First-principles data

B2 YZn (Pm-3m) / GGA-PBE / cell volume per atom 23 Å^3/atom [experimental value: volume = 22.56 Å³/atom (diffraction)]
MgZnSSe (P3m1), 6 GPa / MS2 / cell volume per atom 21 Å^3/atom